Calculated properties

Task: estimate the PBEsol result for AgLiClBr (space group P3m1).
Answer: mean atomic volume 24.8 Å³/atom

Task: estimate the PET-OMat-S (machine-learned potential) result for α-SnCN<sub>2</sub>H<sub>5</sub>I<sub>3</sub> (space group Amm2).
Answer: mean atomic volume 22.2 Å³/atom
Measurements on it find a volume of 21.13 Å³/atom (340 K, diffraction).

Task: estimate the PET-OMAD-S (machine-learned potential) result for diamond (carbon) (at 1.5 GPa).
Answer: mean atomic volume 5.6 Å³/atom
Measurements on C (Fd-3m) at ambient pressure find a volume of 5.67 Å³/atom (diffraction).

Task: estimate the rev-vdW-DF2 result for CaSnO2 (space group P4mm).
Answer: mean atomic volume 17.5 Å³/atom

Task: estimate the PBE+D3(BJ) result for GeSn<sub>3</sub>S<sub>5</sub>Se<sub>3</sub> (space group Pm).
Answer: mean atomic volume 22.7 Å³/atom

Task: estimate the LDA result for hcp titanium (+1% uniaxial strain parallel to [1-100]).
Answer: mean atomic volume 16.2 Å³/atom
Measurements on unstrained Ti (P63/mmc) find a volume of 17.66 Å³/atom (diffraction).

Task: estimate the PET-OMAD-S (machine-learned potential) result for columbium (Nb).
Answer: mean atomic volume 17.5 Å³/atom
In experiments on it, the volume is 17.98 Å³/atom (diffraction).

Task: estimate the PBE result for Al<sub>4</sub>AsPSb<sub>2</sub> (space group Pmm2) (Pm-type order, 62% pairs of dissimilar atoms).
Answer: mean atomic volume 26.0 Å³/atom

Q: What does SevenNet-0 (machine-learned potential) give for Ni<sub>2</sub>Al (space group P-3m1) (+3% uniaxial strain parallel to [11-20])?
A: The mean atomic volume is 11.7 Å³/atom.

Q: What does LDA give for PbSi<sub>2</sub>S (space group Cm)?
A: The mean atomic volume is 23.2 Å³/atom.

Q: What does PET-MAD-S 1.6 (machine-learned potential) give for ScCu<sub>2</sub> (space group I4/mmm) (ε<sub>biax</sub> = -1.6% in the (001) plane)?
A: The mean atomic volume is 14.7 Å³/atom.

Task: estimate the MACE-MPA-0 (machine-learned potential) result for MgCuAl<sub>4</sub>O<sub>8</sub> (space group F-43m) (-1% uniaxial strain parallel to [001]).
Answer: mean atomic volume 9.7 Å³/atom

Q: What does PET-OMat-S (machine-learned potential) give for beta-Si3N4 (space group P63/m) (at 2 GPa)?
A: The mean atomic volume is 10.5 Å³/atom.
When Si3N4 (P63/m) at ambient pressure is measured, the volume is 10.39 Å³/atom (150 K, diffraction).

Q: What does PBE give for TaNb<sub>6</sub>C<sub>7</sub> (space group R-3m)?
A: The mean atomic volume is 11.3 Å³/atom.

Q: What does GFN1-xTB (tight binding) give for β-tin elemental silicon (space group I4<sub>1</sub>/amd)?
A: The mean atomic volume is 16.8 Å³/atom.
When Si (Fd-3m) is measured, the volume is 20.02 Å³/atom (300 K, diffraction).

Q: What does PBE+D3(BJ) give for lithium metagallate (LiGaO<sub>2</sub>) (space group P6<sub>3</sub>/mmc)?
A: The mean atomic volume is 11.2 Å³/atom.
As measured, LiGaO2 (Pna21) has a volume of 10.75 Å³/atom (diffraction).